Calculated properties

crystal & symmetry & case & method & remark & result & lab value \\
\hline
orthorhombic NiPtSi2 & #31 & under biaxial strain of -3.6% in the (010) plane, other dimensions fixed & PBE & - & mean nearest-neighbor separation 2.316 Å; distance from nickel to the closest atom in its first coordination shell 2.301 Å; maximum first-shell bond length around nickel 2.823 Å & - \\
In3GaN4 & P3m1 & - & r2SCAN+D4 & doubtful: it includes the strain energy of another functional's geometry & ΔE (vs. P2/m phase) -232.9 meV per atom & - \\
cubic TiZrBa2O6 & #225 & at 10 gigapascals & PBE & - & lattice parameter along the a axis 8.088 Å; density 6.399 g cm⁻³; mean nearest-neighbor separation 2.155 Å; distance from zirconium to the closest atom in its first coordination shell 2.080 Å; maximum first-shell bond length around zirconium 2.080 Å; relative change in volume ΔV/V0 -5.484 % & - \\
tetragonal TiPbO3 & - & - & PET-MAD-S 1.6 (machine-learned potential) & - & volume 13 Å³ per atom & volume 12.66 Å³/atom (90 K, diffraction) \\
monoclinic MgSiO3 & #12 & +1.5% equibiaxial strain in (001) & PBEsol & - & lattice parameter along the a axis 12.71 Å; unit-cell edge length b 2.946 Å; lattice parameter c 5.576 Å; density 3.245 g cm⁻³; mean nearest-neighbor separation 1.709 Å; distance from magnesium to the closest atom in its first coordination shell 1.985 Å & unstrained MgSiO3 (enstatite, Pbca): density 3190 kg/m³, or 3.19 g/cm³ \\
monoclinic Al3GaSe6 & #8 & - & LDA & doubtful & me* 0.17 m_e & - \\
tetragonal SnRuSr2O6 & #123 & at 2 gigapascals & PET-OMat-S (machine-learned potential) & not the ground state & volume 13 Å³ per atom & - \\
CoCuTe3 & C2/m & +2% biaxial strain in the (001) plane, other dimensions held & rev-vdW-DF2 & - & net spin moment 0.1 μ_B/atom & - \\
orthorhombic MoW2Si6 & #21 & [001] axis strained uniaxially by -0.5% & HSE06 & - & computed minimum vertical band gap 0.979 eV & - \\
2H-PbI2 & - & -1.5% equibiaxial strain in (0001) & rev-vdW-DF2 & - & energy difference ΔE with respect to the unstrained lattice 1.605 meV per atom; average in-plane stress (tensile positive) -0.417 GPa & - \\
2H-WSe2 & - & [1-100] axis strained uniaxially by +1.6% & GFN1-xTB (tight binding) & - & volume 19 Å³ per atom & unstrained WSe2 (P63/mmc): volume 20.26 Å³/atom (diffraction) \\
hexagonal ZrSiC2 & #186 & - & PBEsol & - & volume 13 Å³ per atom & - \\
trigonal SnBaAu2O4 & #164 & lattice parameters set to Au2PbSnO4 values & PBE & doubtful & average DOS within approximately ±0.2 eV of the Fermi level 0.652 states/eV per atom & - \\
cubic TlO4F & #216 & - & PBE & - & formation energy 1.1 eV atom⁻¹ & - \\
trigonal LiBS2 & #156 & [0001] axis strained uniaxially by -1% & PBEsol & - & hole conductivity effective mass (directional harmonic mean) 0.895 m_e & - \\
hexagonal close-packed Ni & - & -2.4% equibiaxial strain in (11-20) & PBE & - & average DOS within approximately ±0.2 eV of the Fermi level 1.932 states/eV per atom; Fermi velocity averaged over the Fermi surface 2.144 10⁵ m/s; spin polarisation of the electronic states near the Fermi level -82.75 %; largest atomic spin magnetic moment 0.673 μB & unstrained Ni (Fm-3m): ordered moment 0.62 μB (for Ni, neutron scattering) \\
trigonal SiGe & #156 & uniaxial [1-100] strain of -1.5%, laterally clamped & GFN1-xTB (tight binding) & - & min. optical phonon freq. at Γ (imag. as negative) 48.83 1/cm & - \\
trigonal Ga3P2As & #156 & - & r²SCAN & - & computed minimum vertical band gap 1.688 eV & - \\
tetragonal Cd2SeS & #115 & - & PBEsol & - & computed band gap 0.7 eV & - \\
tetragonal TlRbF4 & #127 & - & PET-MAD-S 1.6 (machine-learned potential) & - & volume 19 Å³ per atom & - \\
orthorhombic GeSi2O6 & #21 & - & PBEsol & - & me* 0.59 m_e & - \\
full-Heusler AlFeCo2 & - & - & WC & doubtful & average DOS within approximately ±0.2 eV of the Fermi level 0.266 states/eV per atom; spin polarisation of the electronic states near the Fermi level 65.50 % & - \\
4H-GeC & - & relaxed from P63mc & PET-MAD-S 1.6 (machine-learned potential) & - & ΔE (vs. R3m phase) 2.40 meV per atom & - \\
tetragonal Mg2RbAsS & #119 & - & PBE+D3(BJ)+U & - & elastic tensor component C11 53.60 GPa; elastic tensor component C12 26.91 GPa; elastic tensor component C13 17.70 GPa; elastic tensor component C33 75.11 GPa; elastic tensor component C44 -2.18 GPa & - \\